| Crystal | Space group | Case | Theory | Mean atomic volume [Å³/atom] | measured |
|---|---|---|---|---|---|
| HfPt₄Se₉Te | P3m1 | - | rVV10 | 23.2 | - |
| CaSc₃N | Pm3̄m | - | PBEsol | 19.7 | - |
| CaGa₂S₂Se₂ | Cccm | - | HSE12 | 23.9 | - |
| Zr2Ag3Ge | Pmm2 | - | HSE06 | 18.5 | - |
| Ta₂Ni₄Al₃Ga₃ | I4/mmm | - | HSE06 | 13.3 | - |
| Ba2IrZnN | P4/mmm | +1% uniaxial strain along [110] | HSE06 | 25.4 | - |
| Sn7Ge | I-42m | - | HSE06 | 26.3 | - |
| In₂AlGaSe₄ | P1 | - | HSE06 | 28.7 | - |
| NiC₂N₂SeS | Cm | +3% uniaxial deformation along [010] | r²SCAN+rVV10 | 16.7 | - |
| In2S3 | R-3c | - | PET-OMAD-S (machine-learned potential) | 22.0 | volume 21.83 Å³/atom (diffraction) |
| AlAs | - | - | SCAN+rVV10 | 22.7 | volume 22.67 Å³/atom (diffraction) |
| Al₂AsSb | P4̄m2 | - | rSCAN | 26.1 | - |
| Ca₄BiTe₂I | I4/mmm | - | HSE06 | 33.7 | - |
| Hg₂Ag₃ | C2/m | - | LDA | 16.9 | - |
| GaB₂N₂P | I4̄m2 | - | PET-OMat-S (machine-learned potential) | 9.7 | - |
| Y4ZrCu | P4/mmm | - | r²SCAN+SOC | 27.4 | - |
| Cu₂ZnSiS₂Se₂ | Fmm2 | - | r²SCAN | 19.4 | - |
| Ba2RhPd | R3m | +2.25% uniaxial strain along [1-100] | HISS+SOC | 38.6 | - |
| Na₂In₂OSe₃ | C2 | - | r²SCAN | 25.7 | - |
| B₃N₂As | I4̄m2 | -2.4% uniaxial deformation along [001] | r²SCAN | 8.1 | - |
| BaAlSb₂O₈ | P3̄m1 | - | LDA | 15.9 | - |
| Sn₃SiGe₄ | Cm | - | GFN1-xTB (tight binding) | 26.9 | - |
| Ba₂Sr₄Se₃Te₃ | C2/m | - | vdW-DF3-opt1 | 34.9 | - |
| Fe₃Pt₃Sb₂As | P6̄ | - | r²SCAN+rVV10 | 17.4 | - |